[r2SCAN-L] NbAu6Ag [C2/m], -2.4% uniaxial strain along [001]: mean density of states in a window of roughly ±0.2 eV centred on E_F = 0.469 states/eV per atom
[DFT (r2SCAN)] Mo2AlN [P63/mmc]: mean density of states in a window of roughly ±0.2 eV centred on E_F = 0.652 states/eV per atom
[rVV10] C2H5F6N2As [P21/c] (remark: doubtful): directionally averaged hole effective mass (harmonic mean) = 8.188 m₀
[hybrid DFT (HSE06)] neptunium nitride (NpN) [Fm-3m]: calculated bandgap energy = 0.0 eV; vs experiment: band gap 0 eV (NaCl type, metallic, no gap)
[DFT (r2SCAN)] LaCoIrAsP [C222]: V/N = 18 Å³ per atom
[DFT (r2SCAN)] Ru7Al2 [P-3m1] (remark: doubtful): V/N = 14 Å³ per atom
[DFT (r2SCAN)] CuInSn [F-43m], uniaxial [100] strain of +2%: density ρ = 7.651 g cm⁻³, average distance from each atom to its closest neighbor = 2.739 Å, shortest Cu–neighbor distance in the first coordination shell = 2.738 Å, d_max from Cu to its first coordination shell = 2.776 Å
[SOGGA11] BeHgGe2As4 [Ama2]: calculated bandgap energy = 0.0 eV
[WC] CrFeRhGe [F-43m]: mean density of states in a window of roughly ±0.2 eV centred on E_F = 1.010 states/eV per atom, Fermi-surface average of v_F = 1.465 10⁵ m/s, spin polarization around the Fermi energy = 97.44 %, highest spin moment of any atom = 2.097 μB
[r2SCAN+SOC] MgCuSSe [R3m]: V/N = 22 Å³ per atom
[PBEsol0] C20H12I2N4O4 [Cc]: calculated bandgap energy = 2.7 eV
[WC] TaV2C2 [R-3m]: calculated bandgap energy = 0.0 eV
[DFT (LDA)] Fe4Co4N [I4/mmm], +2.4% shear, axes [110] and [001]: mean density of states in a window of roughly ±0.2 eV centred on E_F = 1.069 states/eV per atom, spin polarization around the Fermi energy = -48.68 %, highest spin moment of any atom = 2.334 μB
[DFT-PBEsol] delafossite copper indium oxide [R-3m], +2.25% shear, axes [0001] and [11-20]: strain energy E_s = 0.387 meV/atom, stress in shear = 0.405 GPa
[WC] URhAl [P-62m], uniaxial [0001] strain of +2.25%: calculated bandgap energy = 0.0 eV; vs experiment: unstrained URhAl (P-62m): band gap 0 eV (a metal, no gap)
[v2-sregTM] TiGaO3 [R3c]: total magnetic moment per atom = 0.2 μB/atom
[PBEsol+DMFT] WMo2S2Te4 [P3m1], +2% uniaxial strain along [11-20], other dimensions held: largest long-lived d-shell local moment in the paramagnetic state = 0.064 μB, maximum instantaneous local moment of a d shell = 1.770 μB, ratio of the quasiparticle effective mass to the band mass = 1.051
[MACE-MPA-0 (machine-learned potential)] Co2Zn2GaSn [Amm2]: B_0 = 108 GPa
[DFT (r2SCAN)] Hf2CrMn3 [R-3m] (remark: doubtful): mean density of states in a window of roughly ±0.2 eV centred on E_F = 0.515 states/eV per atom, spin polarization around the Fermi energy = 30.12 %, highest spin moment of any atom = 2.158 μB
[r2SCANh] Hg3STe2 [P1] (remark: doubtful: it includes the strain energy of another functional's geometry): energy per atom referenced to the C2-ordered phase with 38% unlike pairs = 3.672 meV/atom
[DFT-PBEsol] Li3MgPt4Zn4 [Cm]: elastic Debye temperature θ_D = 283.5 K
[r2SCAN+rVV10] Ge2SeTe [Pmn21], (010) in-plane biaxial strain of +2.4%: average electron effective mass = 0.25 m₀
[DFT (r2SCAN)] Hf2Ti3N5 [I4/mmm]: V/N = 10 Å³ per atom
[PBEsol+DMFT] Cu2ZnVS4 [I-42m]: largest long-lived d-shell local moment in the paramagnetic state = 1.182 μB, maximum instantaneous local moment of a d shell = 2.033 μB, ratio of the quasiparticle effective mass to the band mass = 2.246